Calculated properties

α-GeTe (R3m, rhombohedral), biaxially strained by +1.6% in the (11-20) plane; CHGNet 0.3.0 (machine-learned potential) (remark: doubtful); volume per atom: 27.3 A^3/atom [measured: unstrained GeTe (Fm-3m): volume = 27.16 Å³/atom (diffraction)]
ZrSe2 (P-3m1), at 3 GPa; LDA; volume per atom: 22.2 A^3/atom
ScBiO3 (Cc), -3.6% biaxial strain in the (100) plane; r2SCAN; volume per atom: 13.1 A^3/atom [measured: unstrained ScBiO3 (C2): volume = 13.73 Å³/atom (diffraction)]
trigonal Ag<sub>2</sub>Ga<sub>2</sub>SSe<sub>3</sub> (P3m1, trigonal); PBE+D3(BJ); volume per atom: 24.5 A^3/atom
orthorhombic Ti<sub>2</sub>W<sub>5</sub> (Fmmm, orthorhombic), uniaxial strain ε = -1% along [100]; EAM (force field); volume per atom: 16.3 A^3/atom
tetragonal BaMnSb<sub>2</sub> (I4/mmm, tetragonal), uniaxial strain ε = -1.5% along [110]; PBE; volume per atom: 30.5 A^3/atom [measured: unstrained BaMnSb2 (I4/mmm): volume = 31.22 Å³/atom (diffraction)]
wurtzite SiC; PBE; volume per atom: 10.6 A^3/atom [measured: volume = 10.34 Å³/atom (diffraction)]
PbHg3SeTe3 (P4/mmm); PET-OMat-S (machine-learned potential); volume per atom: 29.8 A^3/atom
β-ZnP<sub>2</sub>O<sub>6</sub>; PBEsol; volume per atom: 13.4 A^3/atom [measured: volume = 13.17 Å³/atom (293 K, diffraction)]
orthorhombic SrBiO<sub>2</sub>Cl (Cmcm, orthorhombic); PBEsol; volume per atom: 19.5 A^3/atom
orthorhombic Ni<sub>2</sub>GeSi (Pmn2<sub>1</sub>, orthorhombic), biaxially strained by +1% in the (010) plane; PBEsol; volume per atom: 12.6 A^3/atom
TiS2 (P-3m1), -2.4% biaxial strain in the (0001) plane; r2SCAN+rVV10; volume per atom: 18.5 A^3/atom [measured: unstrained TiS2 (P-3m1): volume = 18.96 Å³/atom (diffraction)]
tetragonal MoGeSi (I4mm, tetragonal); PET-OMat-S (machine-learned potential); volume per atom: 14.4 A^3/atom
monoclinic KLaZrTiO<sub>6</sub> (P2/m, monoclinic), under 4.5 GPa pressure; PBE; volume per atom: 12.9 A^3/atom
monoclinic Y<sub>4</sub>AsO<sub>4</sub>Cl (P2/m, monoclinic); LDA; volume per atom: 16.2 A^3/atom
cubic Au<sub>2</sub>Na (Fd-3m, cubic), uniaxial strain ε = +1.5% along [110]; PBEsol; volume per atom: 20.3 A^3/atom [measured: unstrained Au2Na (Fd-3m): volume = 20.16 Å³/atom (diffraction)]
3R-GaSe, biaxially strained by -2% in the (0001) plane; PBE+D3; volume per atom: 24.5 A^3/atom [measured: unstrained GaSe (P63/mmc): volume = 24.24 Å³/atom (diffraction)]
monoclinic Nb<sub>2</sub>Mo<sub>2</sub>Se<sub>5</sub>Te<sub>3</sub> (Pm, monoclinic), uniaxial strain ε = -0.8% along [001]; r2SCAN+rVV10; volume per atom: 23.3 A^3/atom
triclinic NaLiY<sub>2</sub>S<sub>4</sub> (P-1, triclinic), C2/m configuration; r2SCAN; volume per atom: 21.5 A^3/atom
GeSiO4 (C2221), -1% uniaxial strain along [001]; PBEsol; volume per atom: 14.5 A^3/atom
trigonal TaSi<sub>4</sub>C<sub>5</sub> (P3m1, trigonal), biaxially strained by -1.5% in the (0001) plane; r2SCAN; volume per atom: 10.9 A^3/atom
rhombohedral Al<sub>2</sub>PSb (R3m, rhombohedral), under 0.5 GPa pressure; MACE-MPA-0 (machine-learned potential); volume per atom: 24.5 A^3/atom
trigonal SiSn (P3m1, trigonal); WC; volume per atom: 26.8 A^3/atom
cubic RbCdBr<sub>3</sub> (Pm-3m, cubic); rSCAN; volume per atom: 33.4 A^3/atom